compound & symmetry & system & experiment & method & remark & result \\
\hline
La$_{2}$InO$_{2}$ & I4/mmm & +0.8% biaxial strain in the (001) plane & - & GGA-PBEsol & doubtful: the average over energy may be far from the value at the Fermi level itself, and can even change the other way & density of states within about 0.2 eV of the Fermi energy 0.967 states/eV per atom \\
ZrPt$_{2}$Si$_{2}$ & I4/mmm & - & - & DFT-LDA & - & theoretical band gap 0.00 eV \\
ordered NiGe$_{0.5}$Si$_{0.5}$ & P4/nmm & +3% biaxial strain in the (001) plane, other dimensions held & - & GGA-PBEsol & - & avg. in-plane stress (+ = tension) 9.231 GPa \\
K$_{4}$Ag$_{3}$AuZr$_{2}$S$_{8}$ & C2 & - & - & PBE0-1/3 & - & theoretical band gap 3.89 eV \\
TaCr$_{4}$Al$_{3}$ & P4/mmm & - & - & WC & - & theoretical band gap 0.00 eV \\
2H-Si & - & - & Si (Fd-3m): volume 20.02 Å³/atom (298 K, diffraction) & GFN1-xTB (tight binding) & - & volume 22.0 Å^3/atom \\
Gd$_{2}$HgPtAl$_{8}$Ge$_{4}$ & C2/m & - & - & HSE & - & theoretical band gap 0.00 eV \\
OsRuRh$_{8}$ & P2/m & -1% biaxial strain in the (100) plane & - & DFT-LDA & doubtful: the average over energy may be far from the value at the Fermi level itself, and can even change the other way & density of states within about 0.2 eV of the Fermi energy 1.149 states/eV per atom \\
Pb$_{3}$S$_{2}$Te & C2/m & C2/m order & - & optPBE-vdW & - & volume 30.2 Å^3/atom \\
NbSn4S6Se4 & P3m1 & - & - & r2SCAN+D3(BJ) & - & volume 23.5 Å^3/atom \\
IrAl$_{2}$BiO$_{8}$ & Cmmm & on the lattice of IrIn2BiO8 & - & TM & - & density of states within about 0.4 eV of the Fermi energy 0.227 states/eV per atom; spin polarisation in the vicinity of the Fermi level -14.19 %; highest spin magnetic moment among all atomic sites 0.979 μ_B \\
YNi$_{2}$P$_{2}$ & P4/nmm & on the lattice of YIr2P2 & - & HSE & - & density of states within about 0.2 eV of the Fermi energy 0.272 states/eV per atom \\